With EV93, we obtain for Ca3SrNb2O9 [P-3m1] an average electron effective mass of 0.93 mₑ.
Calculations on tetragonal LiBeAs [No. 129] ((100) in-plane biaxial strain of +1.5%) with LDA yield a strain energy per atom of 2.829 meV/atom and a mean in-plane stress σ∥ (positive = tensile) of 2.215 GPa.
With PBEsol, we obtain for cubic Be₃ZnSe₄ [No. 215] an E_form of -0.75 eV/atom.
With r2SCAN, we obtain for Li2CaI4 [Cmmm] a volume per atom of 33.5 Å3/atom.
With GFN1-xTB (tight binding), we obtain for tetragonal InGa₂Al₂As₅ [No. 119] (+1.5% axial strain in the [110] direction) (remark: without LO-TO splitting) a maximum zone-center phonon frequency (no LO-TO splitting) of 336 cm⁻¹.
With PET-OMat-S (machine-learned potential), we obtain for CaO (+1.6% axial strain in the [110] direction) a volume per atom of 14.3 Å3/atom. Experiment gives unstrained CaO (Fm-3m) a volume of 13.92 Å³/atom (300 K, diffraction).
With r2SCAN+D3(BJ), we obtain for monoclinic HfSnS₂Se₂ [No. 8] (-4.5% axial strain in the [001] direction) a density of states N(E) averaged over approximately EF ± 0.2 eV of 0.057 states/eV per atom, a strain energy per atom of 15.86 meV/atom and a stress along the uniaxial loading direction (positive for tension) of -4.648 GPa.
Calculations on tetragonal Ta₂VPt [No. 123] with LDA yield a volume per atom of 15.4 Å3/atom.
Calculations on rhombohedral Hf₂TaTi₃N₆ [No. 155] with PBEsol yield an elastic stiffness coefficient c33 of 610.0 GPa, an elastic stiffness coefficient c44 of 106.7 GPa, a Hill-averaged Poisson ratio of 0.270, a longitudinal sound speed in the polycrystalline material of 6.987 km/s, an isotropic aggregate VS of 3.920 km/s and a Debye temperature ΘD from the average sound velocity of 598.4 K.
With r2SCAN, we obtain for orthorhombic ordered Ga₀.₂Sc₀.₈N [No. 44] a lowest ω_opt(Γ) (< 0 if imaginary) of 109.6 cm⁻¹, a mean clamped-ion dielectric constant of 6.073 and a long-wavelength refractive index n∞ averaged over polarisation directions of 2.464.
With HSE06, we obtain for hexagonal LiBeN [No. 194] a calculated smallest valence-to-conduction band gap at the same k-point of 5.275 eV.
Calculations on Hf3SiO8 [I-42m] with HSE06 yield a lowest ω_opt(Γ) (< 0 if imaginary) of 84.24 cm⁻¹.
With r2SCAN, we obtain for tetragonal AgCuInGaTe₄ [No. 82] a lowest ω_opt(Γ) (< 0 if imaginary) of 40.26 cm⁻¹.
Calculations on Sn2Ge2SSe3 [R3m] (+0.75% uniaxial strain along [11-20]) with r2SCAN yield a strain energy per atom of 0.209 meV/atom and a stress along the uniaxial loading direction (positive for tension) of 0.352 GPa.
Calculations on monoclinic La₄Pt₄IBr₃ [No. 8] with rVV10 yield an E_form of -1.60 eV/atom.
Calculations on hexagonal SiC [No. 187] with HSE12 yield a calculated smallest valence-to-conduction band gap at the same k-point of 3.081 eV. Experiment gives SiC (3C, F-43m) a smallest direct gap of 6.0 eV (298 K).